When Co2FeSi (Fm-3m) is measured, the ordered moment is 2.6 μB (L2_1 full Heusler, for Fe, 300 K, XMCD at L2).
Q: What does r²SCAN+rVV10 give for Co2FeSi (space group Fm-3m)?
A: The density of states within about 0.4 eV of the Fermi energy is 0.319 states/eV per atom, the spin polarization P close to the Fermi level is -13.54 % and the largest on-site spin moment is 3.115 μB.

Task: estimate the DFT (LDA) result for an arsenic atom occupying a silicon lattice site (site 2 of 5) in Si4C (space group Imm2) (1 in 40).
Answer: density of states within about 0.4 eV of the Fermi energy 0.100 states/eV per atom

Task: estimate the hybrid DFT (HSE06) result for a fluorine atom occupying a sulfur lattice site in Hf2S (dihafnium sulfide) (space group P63/mmc) (1 in 8).
Answer: density of states within about 0.4 eV of the Fermi energy 0.409 states/eV per atom

Q: What does DFT (r2SCAN) give for an indium atom occupying a gold lattice site (site 1 of 3) in La2Au4Ga3Si (space group C222) (1 in 12)?
A: The density of states within about 0.4 eV of the Fermi energy is 0.429 states/eV per atom.

Q: What does hybrid DFT (HSE06) give for a phosphorus atom occupying an arsenic lattice site in CuGeAsS (space group R3m) (12.5% P)?
A: The density of states within about 0.4 eV of the Fermi energy is 0.023 states/eV per atom.

Q: What does optB88-vdW give for a mercury atom occupying a gallium lattice site in Y2CuGa (space group P4/mmm) (1 in 8)?
A: The density of states within about 0.4 eV of the Fermi energy is 0.775 states/eV per atom.

Q: What does rev-vdW-DF2 give for 1T'-tantalum(IV) telluride (space group C2/m)?
A: The density of states within about 0.4 eV of the Fermi energy is 0.435 states/eV per atom.

Q: What does rev-vdW-DF2 give for 4H-metallic silver (space group P63/mmc) (remark: doubtful: the k-mesh, or the interpolation on it, may be too coarse)?
A: The density of states within about 0.4 eV of the Fermi energy is 0.276 states/eV per atom.

Q: What does DFT-PBEsol give for a neutral calcium-on-copper antisite defect (site 1 of 3) in Ca2Cu4GaSi3 (space group P-4m2) (30-atom cell)?
A: The density of states within about 0.4 eV of the Fermi energy is 0.380 states/eV per atom.

Task: estimate the DFT (LDA) result for UNi2Al3 (space group Cmmm).
Answer: density of states within about 0.4 eV of the Fermi energy 1.246 states/eV per atom and largest on-site spin moment 1.469 μB

Task: estimate the DFT (LDA) result for a neutral B vacancy (site 2 of 2) in InB4Sb5 (space group Cm) (30-atom cell).
Answer: density of states within about 0.4 eV of the Fermi energy 0.205 states/eV per atom

Task: estimate the hybrid DFT (HSE06) result for a neutral missing zirconium atom (8-fold site) in Zr5In3 (space group P63/mcm) (32-atom cell).
Answer: density of states within about 0.4 eV of the Fermi energy 0.759 states/eV per atom

Task: estimate the DFT-PBEsol result for Sc3Ru3Ge2Si (space group P-62m).
Answer: density of states within about 0.4 eV of the Fermi energy 0.328 states/eV per atom

Q: What does DFT (r2SCAN) give for Bi substituting for Ti in TiRh3 (space group Pm-3m) (11.1% Bi)?
A: The density of states within about 0.4 eV of the Fermi energy is 0.776 states/eV per atom.

Task: estimate the HISS result for Ti2GaN (space group P63/mmc).
Answer: density of states within about 0.4 eV of the Fermi energy 0.290 states/eV per atom

Task: estimate the hybrid DFT (HSE06) result for a neutral Cu interstitial in CuF3 (space group Im-3) (32-atom cell).
Answer: density of states within about 0.4 eV of the Fermi energy 0.318 states/eV per atom